DFT results

Calculations on CuRh2Nd2Ge3 (space group Amm2, orthorhombic) with r2SCAN meta-GGA yield an E_f of -0.89 eV/atom. With r2SCAN+U, we obtain for MnCsO4 (space group F-43m, cubic) an E_f of -1.36 eV/atom. With r2SCAN meta-GGA, we obtain for Hf4Ge5Sb3 (space group P4mm, tetragonal) an E_f of -0.46 eV/atom. With r2SCAN+rVV10, we obtain for Pb3Mg4TiO12 (space group R3) an E_f of -2.19 eV/atom. Calculations on Sn2SrS3 (space group I4/mmm, tetragonal) with r2SCAN meta-GGA yield an E_f of -1.07 eV/atom. With r2SCAN meta-GGA, we obtain for Al2Mg6O9 (space group P-31m, trigonal) an E_f of -3.01 eV/atom. Calculations on perovskite MgKF3 (space group Pm-3m, cubic) with r2SCAN meta-GGA yield an E_f of -3.58 eV/atom. Calculations on Pb5Pd4 (space group R-3m, rhombohedral) with r2SCAN meta-GGA yield an E_f of -0.18 eV/atom. With r2SCAN+D4, we obtain for CdBi2O4 (space group C2/m, monoclinic) an E_f of -1.25 eV/atom. With r2SCAN meta-GGA, we obtain for AlZn2Zr (space group P4/mmm, tetragonal) an E_f of -0.43 eV/atom. With r2SCAN meta-GGA, we obtain for PdMgLi (space group Pbam, orthorhombic) an E_f of -0.48 eV/atom. Calculations on CuBS2 (space group I-42d, tetragonal) with r2SCAN meta-GGA yield an E_f of -0.45 eV/atom. With r2SCAN meta-GGA, we obtain for Pt2U (space group I4/mmm, tetragonal) an E_f of -0.96 eV/atom. With DFT (PBE), we obtain for PtTh (space group Pm-3m, cubic) an E_f of -0.98 eV/atom. With r2SCAN meta-GGA, we obtain for Mo7TaN12 (space group Cm, monoclinic) an E_f of -0.56 eV/atom. With r2SCAN meta-GGA, we obtain for NiDyB4 (space group Pbam, orthorhombic) an E_f of -0.59 eV/atom. With r2SCAN meta-GGA, we obtain for AuPdBa2 (space group Pmmn, orthorhombic) an E_f of -0.69 eV/atom. With BEEF-vdW, we obtain for AlYO3 (space group R-3c, rhombohedral) an E_f of -3.32 eV/atom. In experiments on AlYO3 (perovskite, Pnma), the formation enthalpy is -1813.4 kJ/mol (298 K). With r2SCAN+rVV10, we obtain for TiTl2O3 (space group Cmcm, orthorhombic) an E_f of -2.04 eV/atom. With r2SCAN meta-GGA, we obtain for Al4ThLa (space group P6/mmm, hexagonal) an E_f of -0.51 eV/atom. With r2SCAN meta-GGA, we obtain for CdK2SiO4 (space group Pc, monoclinic) an E_f of -2.21 eV/atom. Calculations on TiIn4Ge3O14 (space group R-3m, rhombohedral) with r2SCAN meta-GGA yield an E_f of -2.02 eV/atom. With r2SCAN meta-GGA, we obtain for Ru2B (space group P63/mmc) an E_f of -0.18 eV/atom. Calculations on LuCuGa3 (space group I4mm) with BEEF-vdW yield an E_f of -0.35 eV/atom. Calculations on Bi3ThLa2 (space group Immm, orthorhombic) with r2SCAN+rVV10 yield an E_f of -1.14 eV/atom. Calculations on IrRuCaSi2 (space group I-4m2, tetragonal) with r2SCAN meta-GGA yield an E_f of -0.93 eV/atom. Calculations on SnCdCl6 (space group R-3, rhombohedral) with r2SCAN+rVV10 yield an E_f of -1.26 eV/atom. With r2SCAN meta-GGA, we obtain for Pt6Zr7Y3 (space group P-62m, hexagonal) an E_f of -0.94 eV/atom. Calculations on InBaGeH (space group P3m1, trigonal) with r2SCAN+rVV10 yield an E_f of -0.54 eV/atom. Calculations on SiAs2 (space group Pbam, orthorhombic) with HSE06+D3 yield an E_f of -0.08 eV/atom. As measured, it has a formation enthalpy of -11.1 kJ/mol, or -0.03835 eV/atom (298 K, direct synthesis drop calorimetry). With r2SCAN meta-GGA, we obtain for BaB4O7 (space group Pmn21) an E_f of -2.81 eV/atom. Calculations on HeMg12 (space group P-31m, trigonal) with r2SCAN meta-GGA yield an E_f of 0.17 eV/atom.